HSE06 run on hexagonal yttrium heptatantalate (space group P-6c2) finished: computed least direct gap = 4.83 eV
HSE06 run on LiInSi2O6 pyroxene finished: computed least direct gap = 5.84 eV
HSE06 run on orthorhombic AgCd2GaS4 (space group Pmn2_1) finished: computed least direct gap = 2.25 eV, computed band gap with spin-orbit coupling = 2.25 eV [measured: band gap = 2.15 eV (300 K), optical gap = 2.15 eV (orthorhombic, 300 K)]
HSE06 run on CdAl4Sb4Te (space group R3m) finished: computed least direct gap = 1.82 eV, computed band gap with spin-orbit coupling = 1.59 eV
HSE06 run on tetragonal BaCa2Ti2O7 (space group I4/mmm) finished: computed least direct gap = 3.57 eV
HSE06 run on monoclinic SbAsSe3 (space group P2_1/c) finished: computed least direct gap = 2.16 eV, computed band gap with spin-orbit coupling = 2.00 eV
HSE06 run on rhombohedral Mg4ZnO5 (space group R-3m) finished: computed least direct gap = 5.32 eV, density = 4.30 g/cm³, energy above competing phases = 26 meV/atom
HSE06 run on tri-alpha-PbO2-type zinc tantalate finished: computed least direct gap = 5.66 eV, computed band gap with spin-orbit coupling = 5.55 eV, density = 8.44 g/cm³, energy above competing phases = -1 meV/atom [measured: band gap = 4.36 eV]
HSE06 run on monoclinic RbC4O4N3H2 (space group P2_1/c) finished: computed least direct gap = 5.11 eV
HSE06+D3 run on DyBiTe3 (space group R3m) (remark: 4f levels left out) finished: computed least direct gap = 1.26 eV
HSE06 run on Sr3AlAs3 (space group Cmce) finished: computed least direct gap = 1.59 eV, computed band gap with spin-orbit coupling = 1.52 eV
HSE06 run on trigonal Rb3NaW2O8 (space group P-3m1) finished: computed least direct gap = 6.53 eV
r2SCAN0 run on Ba7CdAl16O32 (space group P1) finished: computed least direct gap = 6.07 eV, density = 4.13 g/cm³, energy above competing phases = 21 meV/atom
PBE0 run on cubic tin difluoride (space group Fm-3m) finished: computed least direct gap = 5.25 eV, density = 5.20 g/cm³ [measured: SnF2 (monoclinic, C2/c): density = 4.87 g/cm³ (293 K)]
HSE06 run on tetragonal Li2PbGeS4 (space group I-42m) finished: computed least direct gap = 3.08 eV, computed band gap with spin-orbit coupling = 2.15 eV [measured: band gap = 2.41 eV]
HSE06 run on orthorhombic gallium antimonate (space group Cmmm) finished: computed least direct gap = 3.16 eV, computed band gap with spin-orbit coupling = 3.16 eV, density = 6.58 g/cm³, energy above competing phases = -99 meV/atom [measured: GaSbO4 (rutile, P42/mnm): density = 6.54 g/cm³]
HSE06 run on LuGa7(BF4)8 (space group I-42m) finished: computed least direct gap = 1.55 eV, computed band gap with spin-orbit coupling = 1.53 eV
HSE06 run on rhombohedral tricalcium tellurate (space group R-3) finished: computed least direct gap = 5.26 eV, computed band gap with spin-orbit coupling = 4.96 eV
HSE06 run on orthorhombic silver metagermanate (space group P2_12_12_1) finished: computed least direct gap = 1.31 eV, computed band gap with spin-orbit coupling = 1.27 eV [measured: Ag2GeO3 (phase not stated): band gap = 1.8 eV]
r2SCAN+U run on vanadium(IV) oxide(M1) (space group P2_1/c) finished: computed least direct gap = 0.62 eV
HSE06 run on stannite-type copper magnesium tin selenide finished: computed least direct gap = 0.98 eV
HSE06 run on defect chalcopyrite zinc selenogallate (space group I-4) finished: computed least direct gap = 2.57 eV [measured: band gap = 2.2 eV (defect chalcopyrite, 298 K, approximate)]
HSE06 run on orthorhombic Ba2YInTe5 (space group Cmc2_1) finished: computed least direct gap = 1.40 eV, computed band gap with spin-orbit coupling = 1.14 eV [measured: band gap = 1.36 eV (powder, diffuse reflectance)]
HSE06 run on GaTiTaO6 (space group P42nm) finished: computed least direct gap = 3.56 eV, density = 6.84 g/cm³, energy above competing phases = 34 meV/atom
HSE06 run on monoclinic Li2SrI4 (space group C2/m) finished: computed least direct gap = 5.08 eV
HSE06 run on triclinic Na6MgTi3Si2O8(PO4)4 (space group P1) finished: computed least direct gap = 4.38 eV
HSE06 run on KSi2P3 (space group C2/c) finished: computed least direct gap = 1.77 eV
r2SCANh run on tetragonal Cu2InBSe4 (space group I-4) finished: computed least direct gap = 1.66 eV, computed band gap with spin-orbit coupling = 1.59 eV, density = 5.75 g/cm³, energy above competing phases = 28 meV/atom
HSE06 run on trigonal CsK2Sb2Br9 (space group P-3m1) finished: computed least direct gap = 2.29 eV
HSE06 run on CaSiF6 (space group R-3) finished: computed least direct gap = 10.20 eV
r²SCAN run on zinc blende indium monophosphide finished: computed least direct gap = 1.03 eV [measured: band gap = 1.35 eV (cubic (-43m))]
HSE06 run on Ra3Tm2O6 (space group I4/mmm) (remark: 4f levels left out) finished: computed least direct gap = 3.71 eV, computed band gap with spin-orbit coupling = 3.72 eV